* Nb4Ti4Si5Ge3 [Pm], Sb-for-Si substitution (Sb(Si)) (site 3 of 5), sublattice concentration 1/10: PBEsol substitutional energy 1.23 eV
* Ti3Sr2BaO9 [P4/mmm], neutral Sr vacancy (V(Sr)), 30 atoms per supercell, pure elements as reference: MACE-MPA-0+D3(BJ) (machine-learned potential) (remark: doubtful: the cell's symmetry or starting geometry may have kept it from a lower structure) defect formation energy 8.94 eV
* Ga2In2P3As [P1], neutral In-on-Ga antisite defect (In(Ga)) (site 4 of 4), 32 atoms per supercell, pure elements as reference: r²SCAN defect formation energy 0.27 eV
* Li2FrP [Pmmn]: PBEsol heat of formation -0.51 eV atom⁻¹
* Al3CuAgPt [Pmm2], neutral Al-on-Cu antisite defect (Al(Cu)), simulation box of 24 atoms: HSE06 N(E) within ~0.4 eV of E_F 0.327 states/eV per atom
* Sn2Rh2Sr(100) slab [P4/nmm], slab thickness = 6.8 Å: PBEsol N(E) within ~0.2 eV of E_F 0.614 states/eV per atom
* Au4PdSc(010) slab [C2/m], slab thickness = 4.3 Å: r²SCAN surface energy γ 1.20 J/m2
* HfGe5N8 [R-3m], neutral H interstitial, 28-atom cell, from the pure elements: LDA (remark: doubtful: it includes the strain energy of another functional's geometry) defect formation energy 0.73 eV
* B5SbAs4(11-20) slab [R3m], slab thickness = 5.2 Å: PBEsol computed E_gap 0.00 eV
* SnCu5As [P4/mmm], P-for-As substitution (P(As)), sublattice concentration 1/4: PBEsol N(E) within ~0.4 eV of E_F 0.264 states/eV per atom
* Pd3AuBi2Sb6 [R-3], Sn substituting for Bi, 1 in 8: mBEEF N(E) within ~0.4 eV of E_F 0.395 states/eV per atom
* Al5NiCo2Ru2, (11-20)-oriented slab, around 8 Å in thickness, indices relative to the ordered structure's axes, outermost Al exchanged for Ga: HSE06 N(E) within ~0.2 eV of E_F 0.371 states/eV per atom
* In12ScSr3 [P4/mmm], neutral In vacancy (V(In)) (site 5 of 5), 32 atoms per supercell, pure elements as reference: r²SCAN defect formation energy 0.82 eV
* Zn2Ca2SiGe [P-6m2]: HSE06 N(E) within ~0.2 eV of E_F 0.131 states/eV per atom
* GaAl4As4Sb [C2]: B1WC computed E_gap 1.65 eV
* D019 Co3Mo [P63/mmc], Pb-for-Co substitution (Pb(Co)), sublattice concentration 1/18: HSE06 N(E) within ~0.4 eV of E_F 0.452 states/eV per atom, spin polarization P close to the Fermi level 7.20 %, total magnetic moment per cell 32.49 μB, largest single-site spin moment (m_max) 2.002 μB
* PuOBr(100) slab [P4/nmm], slab thickness = 4.0 Å: PBEsol surface energy γ 0.49 J/m2
* Ti5Ru3 [P4/mmm], (110) surface, 8.6 Å film: r2SCAN+SOC E_vac − E_F 4.35 eV
* Ba2AuO2Cl [R-3m]: HISS volume per atom 25.8 Å³/atom
* delta′-NbN [P63/mmc]: r²SCAN volume per atom 10.8 Å³/atom [experimental value: volume 10.55 Å³/atom (diffraction)]
* NbAg3S2Se2 [Cmm2], Mo-for-Nb substitution (Mo(Nb)), sublattice concentration 1/4: HSE06 (remark: doubtful) computed largest gap near E_F 1.143 eV
* chalcopyrite SnCdSb2: HSE06 heat of formation -0.09 eV atom⁻¹
* YbAl2Si2 [P-3m1]: r²SCAN (remark: doubtful) N(E) within ~0.2 eV of E_F 1.914 states/eV per atom
* Cu11NiPt4 [Fmmm], neutral Cu vacancy (V(Cu)) (site 3 of 5), 32 atoms per supercell, pure elements as reference: BEEF-vdW (remark: doubtful: it includes the strain energy of another functional's geometry) defect formation energy 0.90 eV